{"compound": "monoclinic CsAsSe2", "space_group": "P21/c, monoclinic", "method": "r2SCAN", "bulk modulus B0 [GPa]": 13}
{"compound": "hexagonal Al7Fe4CsO17", "space_group": "P63/mmc, hexagonal", "method": "r²SCAN+U", "bulk modulus B0 [GPa]": 155}
{"compound": "orthorhombic CuNdO3", "space_group": "Pnma, orthorhombic", "method": "r²SCAN+U", "bulk modulus B0 [GPa]": 119}
{"compound": "tetragonal Zr2CaC2O", "space_group": "P4/nmm, tetragonal", "method": "r2SCAN", "bulk modulus B0 [GPa]": 177}
{"compound": "trigonal Ni2GeTc2TeO14", "space_group": "P-31c, trigonal", "method": "r²SCAN+U+rVV10", "bulk modulus B0 [GPa]": 63}
{"compound": "orthorhombic ZrHf2O6", "space_group": "Pca21, orthorhombic", "method": "r2SCAN", "bulk modulus B0 [GPa]": 216}
{"compound": "Mn5Si3-type Ti5Si3", "method": "r2SCAN", "bulk modulus B0 [GPa]": 148, "experimental value": "bulk modulus = 140 GPa (single crystal, Hill average of elastic constants measured by resonance)"}
{"compound": "orthorhombic MoNbAgS4", "space_group": "Cmcm, orthorhombic", "method": "r²SCAN+rVV10", "bulk modulus B0 [GPa]": 78}
{"compound": "triclinic Cu3B2O6", "space_group": "P-1, triclinic", "method": "r²SCAN+U+rVV10", "bulk modulus B0 [GPa]": 105}
{"compound": "rhombohedral RhKSe2", "space_group": "R-3m, rhombohedral", "method": "r²SCAN+rVV10", "bulk modulus B0 [GPa]": 62}
{"compound": "orthorhombic PdNi2Ta", "space_group": "Pmmn, orthorhombic", "method": "r2SCAN", "bulk modulus B0 [GPa]": 236}
{"compound": "monoclinic MnKS2", "space_group": "C2/m, monoclinic", "method": "r2SCAN", "bulk modulus B0 [GPa]": 26}